DFT results

Ru2IrNiSi8 (R3m), under 15 GPa pressure | PET-OMAD-S (machine-learned potential) | V/N 13.4 Å³/atom
LaScAl2O6 (R32) | PBE0 | computed minimum direct band gap 6.399 eV
ZnTe | PBE | mass per unit volume 5.426 g/cm^3 | mean nearest-neighbour distance 2.677 Å | unit-cell edge length a 6.182 Å | mean bond length between the Te site and its 4 nearest neighbours 2.677 Å [measured: density = 5.636 g/cm³ (zincblende), a = 6.101 Å]
Ge2SbInS5 (P3m1) | r²SCAN+rVV10 | mass per unit volume 4.519 g/cm^3 | mean nearest-neighbour distance 2.579 Å | unit-cell edge length a 3.796 Å | c-axis lattice parameter 31.93 Å | mean first-shell distance at the S site 2.742 Å
ZnGaAlO4 (Imma) | r2SCAN | computed minimum direct band gap 3.980 eV
Al2B3N4P (Cm), under 4.5 GPa pressure | LDA | V/N 10.1 Å³/atom
rock-salt InN (Fm-3m), +1.6% biaxial strain in the (001) plane | RPBE | V/N 13.8 Å³/atom [measured: unstrained InN (P63mc): volume = 15.39 Å³/atom (diffraction)]
LiOH (P4/nmm), ε_biax = -2% in the (001) plane | PET-OMat-S+D3(BJ) (machine-learned potential) | energy relative to the unstrained structure 2.170 meV per atom | avg. in-plane stress (+ = tension) -1.950 GPa
ordered Hf0.5Ti0.5O2 (Pc), ε_biax = +1% in the (001) plane | PBE | computed minimum direct band gap 2.843 eV
TiNbSi2 (Immm) | PET-OMat-S (machine-learned potential) | V/N 15.4 Å³/atom
ordered W0.5Mo0.5Te2, isolated sheet | PBEsol | computed minimum direct band gap 1.178 eV
PtPd2 (Cmcm) | WC | V/N 14.7 Å³/atom
AuCu2Sn (Ama2) | PBE | V/N 16.8 Å³/atom
TaCo (Pm-3m) | r2SCAN (remark: not the ground state) | N(E) within ~0.2 eV of E_F 0.297 states/eV per atom | average v_F 4.812 10⁵ m/s | spin polarization ratio near the Fermi energy 33.36 % | largest on-site spin moment 1.669 μ_B
RbBa4Sb3O (I4/mcm), -2% biaxial strain in the (001) plane | SevenNet-0 (machine-learned potential) | V/N 37.5 Å³/atom
SnGeBi4Te8, isolated sheet, biaxial in-plane strain ε = +2.4% | PBE | IP 5.13 eV
Ni8In2As (P4/mmm) | PBE | computed E_g sampled on the k-grid (possibly larger than the full-zone gap, set to 0 when less than 0.1 eV) 0.00 eV
InGa2As3 (P3m1) | GFN1-xTB (tight binding) | V/N 24.6 Å³/atom
Al3BN4 (P3m1) | GW (G0W0 from PBE) | computed band gap 6.06 eV
scheelite-type HfGeO4, ε_biax = -1.5% in the (001) plane | PBEsol | computed minimum direct band gap 4.508 eV
51R-SiC, (0001) biaxial strain, ε_∥ = +1.5%, ε_⊥ = 0 | r2SCAN | hole effective mass (harmonic mean over directions) 0.508 m0 | energy relative to the unstrained structure 8.758 meV per atom | avg. in-plane stress (+ = tension) 8.883 GPa [measured: unstrained SiC (4H, P63mc): hole mass = 1 m_e (300 K)]
PdPtS2 (R3m) | optB88-vdW | V/N 18.1 Å³/atom
HfN (P63mc) | PBEsol | V/N 14.5 Å³/atom [measured: HfN (Fm-3m): volume = 11.53 Å³/atom (diffraction)]
Gd2Co2AlAs (P4mm) | PBE | magnetic moment 2.32 μB/atom
La2RuAlO6 (P4/mmm), at 12 GPa | PBEsol | mass per unit volume 7.677 g/cm^3 | mean nearest-neighbour distance 2.022 Å | mean first-shell distance at the La site 2.660 Å
TiMo (Pm-3m) | EAM (force field) | polycrystalline longitudinal elastic wave velocity v_l 6.327 km/s | speed of sound (shear waves, polycrystal) 3.425 km/s | Debye characteristic temperature from elastic data 448.1 K
GaAlO3 (Cm), ε_biax = -3% in the (010) plane | GLLB-SC | conduction-band effective mass 0.37 m0
Pb2SSe (P4/mmm), +2% uniaxial strain along [001], other dimensions held | MACE-MPA-0 (machine-learned potential) | energy relative to the unstrained structure 3.486 meV per atom | tension-positive uniaxial stress 1.853 GPa
NbMo3S8 (P-6m2) | LDA | N(E) within ~0.4 eV of E_F 0.203 states/eV per atom
MoPI (P-6m2) | rev-vdW-DF2 | V/N 24.4 Å³/atom
Sn3N4 (P31c) | PBE0 | computed band gap 2.24 eV [measured: Sn3N4 (γ, spinel, Fd-3m): band gap = 1.55 eV]
TlI (F-43m) | LDA | E − E(CsCl-type) 191.2 meV per atom